DFT results

compound; space group; system; theory; V/N [Å^3/atom]; experiment
HfMoN2; P-6m2, No. 187; -; LDA; 10.5; -
3R-WS2; R3m, No. 160; -; rev-vdW-DF2; 18.0; volume 17.74 Å³/atom (diffraction)
HfTaSe4; P2/m, No. 10; -; PBE+D3(BJ); 22.4; -
FeB2; Pnma, No. 62; +2% biaxial strain in the (010) plane; PBEsol; 7.3; unstrained FeB2 (P6/mmm): volume 8.12 Å³/atom (diffraction)